Computed values

When V<sub>O</sub><sup>0</sup> in Na<sub>2</sub>SeO<sub>4</sub> [Fddd] (cell size N<sub>atoms</sub> = 28) is calculated with r²SCAN, the average outward displacement of the defect's nearest neighbors is -0.225 Å and the maximum host-atom displacement Δr<sub>max</sub> is 0.282 Å.
When V<sub>Ti</sub><sup>0</sup> in δ-TiH<sub>2</sub> [Fm-3m] (cell size N<sub>atoms</sub> = 48) is calculated with GGA-PBEsol, the average outward displacement of the defect's nearest neighbors is -0.042 Å and the maximum host-atom displacement Δr<sub>max</sub> is 0.042 Å.
When L10 CoPt is calculated with GGA-PBE, the magnetization M is 1.12 μB/atom. Experiment gives CoPt (P4/mmm) a net moment of 1.2 μB/atom.
We ran GGA-PBEsol on Ti substituting for Ta (site 2 of 2) in YLuTa2O8 [P2] (1 in 4) and found that its energy of substitution is 2.16 eV.
We ran PET-OMat-S (machine-learned potential) on FePtSi<sub>2</sub> [P2<sub>1</sub>] and found that its frequency of the lowest Γ-point optical mode (negative values denote imaginary frequencies) is 64.20 1/cm.
We ran rev-vdW-DF2 on a sheet of CdMnCl4 [C2/m] (2 layers) (remark: doubtful) and found that its m<sub>e</sub>* is 1.86 mₑ.
We ran PET-OMat-S (machine-learned potential) on a neutral Ag-on-Cu antisite in AgCuO [Cmme] (24-atom cell, from the pure elements) and found that its energy of formation is 0.58 eV.
We ran GGA-PBE on V<sub>Al</sub><sup>0</sup> (site 2 of 2) in Ga<sub>2</sub>AlAs<sub>3</sub> [Pm] (24-atom host supercell, chemical potentials taken from the elemental phases) and found that its energy of formation is 3.46 eV.
We ran GGA-PBE on Ag<sub>3</sub>Sb [Pmmn] and found that its mean density of states in a window of roughly ±0.4 eV centred on E<sub>F</sub> is 0.263 states/eV per atom.
When Fe<sub>2</sub>PtPdNi<sub>8</sub> [Pm] is calculated with revPBE (remark: doubtful: it includes the strain energy of another functional's geometry), the enthalpy of formation is -0.06 eV atom⁻¹.
We ran GGA-PBEsol on the (110) surface plane of MnAu<sub>4</sub> [I4/m] (4.5 Å thick layer) and found that its workfunction is 5.10 eV.
When V<sub>B</sub><sup>0</sup> in Ni<sub>20</sub>B<sub>6</sub>Sn<sub>3</sub> [Fm-3m] (cell size N<sub>atoms</sub> = 29) is calculated with r²SCAN, the average outward displacement of the defect's nearest neighbors is 0.007 Å and the maximum host-atom displacement Δr<sub>max</sub> is 0.032 Å.